Simulation summary

[PET-OMAD-S+D3(BJ) (machine-learned potential)] C7H8N4Te (P21): V/N = 10.3 Å3/atom
[PET-OMAD-S (machine-learned potential)] Ti4O5 (I4/m), under uniaxial strain of +2% in the [001] direction: V/N = 9.9 Å3/atom
[rVV10] GaBi4Se7 (P-3m1): V/N = 28.7 Å3/atom
[DFT (LDA)] wurtzite InSb (P63mc), +1.2% uniaxial strain along [0001]: V/N = 33.4 Å3/atom; vs measured: unstrained InSb (F-43m): volume = 33.85 Å³/atom (diffraction)
[DFT (LDA)] HRhS2 (Pmn21), (010) biaxial strain, ε = -0.8%: V/N = 14.7 Å3/atom
[SCAN+rVV10] C3H20Cl2N2O5Pt (P-1), at 2 gigapascals: V/N = 7.9 Å3/atom; vs measured: C3H20Cl2N2O5Pt (P-1) at ambient pressure: volume = 9.32 Å³/atom (150 K, diffraction)
[DFT-r2SCAN] PbMgS2 (P3m1), at 8 GPa: V/N = 24.3 Å3/atom
[r2SCAN+D3(BJ)] ordered SbGaSe1.5Te1.5 (P2/m): V/N = 27.2 Å3/atom
[r2SCAN+rVV10] MnS6F2 (C2/m), spins alternating (010) planes: V/N = 18.4 Å3/atom
[r2SCAN+SOC] AlB2-type BaGa2: V/N = 28.8 Å3/atom
[DFT-PBEsol] Sn8GePb7 (P-4), (110) biaxial strain, ε = -2.4%: V/N = 35.8 Å3/atom
[DFT-PBEsol] MoRuCo2 (I4/mmm): V/N = 12.1 Å3/atom
[DFT-PBEsol] EuAu (Cmcm): V/N = 25.6 Å3/atom
[r2SCAN+D3(BJ)-ATM] C2H3N (P21/c): V/N = 9.8 Å3/atom; vs measured: volume = 9.72 Å³/atom (293 K, diffraction)
[GFN1-xTB (tight binding)] Nb7Sn (I4/mmm), +1.2% biaxial strain in the (110) plane: V/N = 18.6 Å3/atom
[CHGNet 0.3.0 (machine-learned potential)] ScTaO4 (P21): V/N = 11.2 Å3/atom
[DFT-PBEsol] Li4Nb4SO7 (Cm), (001) biaxial strain, ε = +0.75%: V/N = 10.4 Å3/atom
[PET-MAD-S 1.6 (machine-learned potential)] Pd2Ge (P4/nmm), -2.4% biaxial strain in the (001) plane: V/N = 15.1 Å3/atom
[DFT-r2SCAN] Au7Ni3 (C2/m): V/N = 15.5 Å3/atom
[Stillinger-Weber (force field)] CdZnSSe (P63mc), +1% biaxial strain in the (10-10) plane: V/N = 24.1 Å3/atom
[DFT-r2SCAN] AgAuIn4 (Ama2): V/N = 23.1 Å3/atom
[HISS] Ta3MoC4 (I4/mmm): V/N = 10.7 Å3/atom
[r2SCAN+D3(BJ)] C8H6I4 (P-1), at 1.5 gigapascals: V/N = 15.2 Å3/atom
[DFT-r2SCAN] CaLa2RhO6 (R-3), (0001) biaxial strain, ε = -2.25%: V/N = 13.3 Å3/atom